{"formula": "ZnIn2Se4", "sg": "I-4", "xc": "r2SCAN+rVV10", "volume [Å³/atom]": 26.8, "observed": "volume 26.60 Å³/atom (diffraction)"}